PBEsol run on Na2Si2Se5 in Cmcm, -2.25% biaxial strain in the (100) plane finished: a-axis length = 13.54 Å, lattice parameter b = 12.85 Å, c-axis length = 10.61 Å, density = 3.577 g cm⁻³, average distance from each atom to its closest neighbor = 2.411 Å, min. Na–1NN distance = 2.939 Å; vs experimental value: unstrained Na2Si2Se5 (phase not stated): density 3.44 g/cm³ (orthorhombic, calculated from lattice parameters, X-ray)
PBEsol run on ZrTiGe2 in Pmma finished: a-axis length = 7.589 Å, lattice parameter b = 3.821 Å, c-axis length = 4.733 Å, density = 6.881 g cm⁻³, average distance from each atom to its closest neighbor = 2.695 Å, min. Ti–1NN distance = 2.694 Å
PBEsol run on AgCrF3 in #140, FM ordering finished: a-axis length = 5.600 Å, c-axis length = 8.127 Å, density = 5.651 g cm⁻³, average distance from each atom to its closest neighbor = 2.133 Å
r²SCAN run on Si7Ge3Sn4 in #44 finished: a-axis length = 4.078 Å, lattice parameter b = 4.110 Å, c-axis length = 40.89 Å, density = 4.309 g cm⁻³, average distance from each atom to its closest neighbor = 2.475 Å, min. Ge–1NN distance = 2.441 Å
PBE run on Nb3W2Mo in #156, -0.8% axial strain in the [11-20] direction finished: a-axis length = 4.568 Å, c-axis length = 5.627 Å, density = 12.19 g cm⁻³, average distance from each atom to its closest neighbor = 2.781 Å, min. W–1NN distance = 2.775 Å, d_max from W to its first coordination shell = 2.836 Å
PBEsol run on GeSb2SeTe3 in #44 finished: a-axis length = 5.891 Å, lattice parameter b = 5.997 Å, c-axis length = 11.91 Å, density = 6.138 g cm⁻³, average distance from each atom to its closest neighbor = 2.780 Å
LDA run on CdAuSb in #129, at 1 gigapascals finished: a-axis length = 5.033 Å, c-axis length = 5.562 Å, density = 10.16 g cm⁻³, average distance from each atom to its closest neighbor = 2.783 Å, min. Sb–1NN distance = 2.787 Å, d_max from Sb to its first coordination shell = 2.973 Å
PBEsol run on MgCd2CoO4 in Cm finished: a-axis length = 5.830 Å, lattice parameter b = 3.373 Å, c-axis length = 11.14 Å, density = 5.640 g cm⁻³, average distance from each atom to its closest neighbor = 2.018 Å, lattice parameter β (conventional cell) = 90.22 °
PBEsol run on Y2ScAlO6 in P-6m2, at 6 GPa finished: a-axis length = 3.473 Å, c-axis length = 11.60 Å, density = 4.739 g cm⁻³, average distance from each atom to its closest neighbor = 1.988 Å, min. Y–1NN distance = 2.231 Å, d_max from Y to its first coordination shell = 2.245 Å
PBE run on Zr2NbN3 in #139, +0.5% axial strain in the [001] direction finished: a-axis length = 3.202 Å, c-axis length = 13.73 Å, density = 7.489 g cm⁻³, average distance from each atom to its closest neighbor = 2.238 Å, min. Nb–1NN distance = 2.264 Å, d_max from Nb to its first coordination shell = 2.307 Å
PBE run on Fe2Rh8As3P2 in #166 finished: a-axis length = 3.972 Å, c-axis length = 48.74 Å
PBE run on NaLi3Ta2Nb2O12 in #8, -1.5% (001) biaxial strain finished: a-axis length = 13.27 Å, lattice parameter b = 6.775 Å, c-axis length = 7.772 Å, density = 4.395 g cm⁻³, average distance from each atom to its closest neighbor = 1.908 Å, min. O–1NN distance = 1.780 Å
rev-vdW-DF2 run on Tl2SnTe3 in C2/m, -1.2% biaxial strain in the (001) plane finished: a-axis length = 24.07 Å, lattice parameter b = 4.311 Å, c-axis length = 8.109 Å, density = 7.199 g cm⁻³, average distance from each atom to its closest neighbor = 2.993 Å, min. Te–1NN distance = 2.759 Å; vs experimental value: unstrained Tl2SnTe3 (orthorhombic, Pnma): density 7.53 g/cm³ (directly measured)
PBE run on RbAuBr3 in #12 finished: a-axis length = 12.93 Å, lattice parameter b = 7.494 Å, c-axis length = 8.497 Å, density = 4.745 g cm⁻³, average distance from each atom to its closest neighbor = 2.700 Å, lattice parameter β (conventional cell) = 117.4 °
PBEsol run on rock-salt GeTe finished: a-axis length = 5.893 Å, density = 6.498 g cm⁻³, average distance from each atom to its closest neighbor = 2.947 Å; vs experimental value: a = 6.02 Å (cubic), density 6.14 g/cm³ (halite)
r²SCAN run on ZrNb2N3 in #71, +1% (001) biaxial strain finished: a-axis length = 3.183 Å, lattice parameter b = 4.484 Å, c-axis length = 9.534 Å, density = 7.786 g cm⁻³, average distance from each atom to its closest neighbor = 2.212 Å, min. Zr–1NN distance = 2.215 Å
PBE run on CoNi3Si4 in Pmc21, +0.8% biaxial strain in the (001) plane finished: a-axis length = 3.263 Å, lattice parameter b = 11.55 Å, c-axis length = 5.178 Å, density = 5.912 g cm⁻³, average distance from each atom to its closest neighbor = 2.285 Å, min. Si–1NN distance = 2.262 Å
PBE run on CoAuSe4 in #14, -1% (001) biaxial strain finished: a-axis length = 6.442 Å, lattice parameter b = 5.954 Å, c-axis length = 6.095 Å, density = 8.133 g cm⁻³, average distance from each atom to its closest neighbor = 2.443 Å, min. Au–1NN distance = 2.611 Å
PBEsol run on ordered PbSe0.6Te0.4 in #12 finished: a-axis length = 14.63 Å, lattice parameter b = 4.413 Å, c-axis length = 10.79 Å, density = 8.369 g cm⁻³, average distance from each atom to its closest neighbor = 3.081 Å, lattice parameter β (conventional cell) = 119.5 °
PBEsol run on InCu3O2 in #64 (remark: doubtful) finished: a-axis length = 5.855 Å, c-axis length = 8.658 Å
PBEsol run on AlTaO4 in Cmc21, -1.5% biaxial strain in the (001) plane finished: a-axis length = 3.564 Å, lattice parameter b = 15.70 Å, c-axis length = 5.028 Å, density = 6.422 g cm⁻³, average distance from each atom to its closest neighbor = 1.830 Å, min. Ta–1NN distance = 1.813 Å; vs experimental value: unstrained AlTaO4 (alumotantite, Pbcn): density 7.47 g/cm³
PBE run on GeSi7 in P-43m, -2% uniaxial strain along [111] finished: a-axis length = 5.475 Å, density = 2.724 g cm⁻³, average distance from each atom to its closest neighbor = 2.352 Å, min. Ge–1NN distance = 2.382 Å, d_max from Ge to its first coordination shell = 2.404 Å, mean transverse normal strain = 0.353 %
PBEsol run on monoclinic LiVO3, +1.5% axial strain in the [001] direction finished: a-axis length = 10.21 Å, lattice parameter b = 8.238 Å, c-axis length = 5.913 Å, density = 3.042 g cm⁻³, average distance from each atom to its closest neighbor = 1.738 Å, min. Li–1NN distance = 1.975 Å; vs experimental value: LiVO3 (C2/c): a = 10.155, b = 8.421, c = 5.881 Å (powder XRD, on the paper's own axes); unstrained LiVO3 (monoclinic, C2/c): density 3.0005 g/cm³
PBEsol run on orthorhombic TiNiSi in Pnma, +2% biaxial strain in the (001) plane finished: a-axis length = 6.213 Å, lattice parameter b = 3.699 Å, c-axis length = 6.859 Å, density = 5.674 g cm⁻³, average distance from each atom to its closest neighbor = 2.395 Å, min. Ni–1NN distance = 2.297 Å; vs experimental value: TiNiSi (Pnma): a = 6.148, b = 3.67, c = 7.017 Å (diffraction, on the paper's own axes)